Simulation summary

Cu3In5 (Pm), ε_biax = -1.5% in the (001) plane, all other strains zero by GGA-PBEsol => average DOS within approximately ±0.2 eV of the Fermi level 0.338 states/eV per atom, elastic strain energy 4.770 meV per atom, mean in-plane stress σ∥ (positive = tensile) -2.458 GPa
zinc-blende ZnSe (F-43m), ε_biax = +3.6% in the (001) plane, all other strains zero by WC => me* 0.08 m_0 [experiment: unstrained ZnSe (zincblende, F-43m): electron mass = 0.14 m_e (300 K)]
ZnSiN2 (P3m1), -1% uniaxial strain along [0001] by GGA-PBE => unit-cell parameter a 3.082 Å, lattice parameter c 5.213 Å, ρ 4.704 g/cm^3, ⟨dNN⟩ 1.792 Å, shortest center-to-vertex distance in the Si coordination polyhedron 1.661 Å, d_max from Si to its first coordination shell 1.661 Å
stishovite (silica) (P4_2/mnm) by PBE+D3(BJ) => theoretical minimum direct band gap 4.933 eV [experiment: optical gap = 8.75 eV (single crystal, 290 K, optical absorption threshold)]
VWO4 (Cmmm), under 5 GPa pressure by optB86b-vdW+U => average DOS within approximately ±0.2 eV of the Fermi level 0.194 states/eV per atom, spin polarisation near the Fermi level 28.46 %, highest spin moment of any atom 1.812 μB
ZrTi2Cr2N5 (R3m) by PET-OMat-S (machine-learned potential) => incompressibility 235 GPa
Sr2ZrSnO6 (I4/m), +0.75% biaxial strain in the (001) plane by GGA-PBEsol (remark: doubtful) => hole effective mass (harmonic mean over directions) 2.215 m_0
Ni4GeSi3 (P21), -1.5% biaxial strain in the (001) plane by CHGNet 0.3.0 (machine-learned potential) => atomic volume 12.4 Å3/atom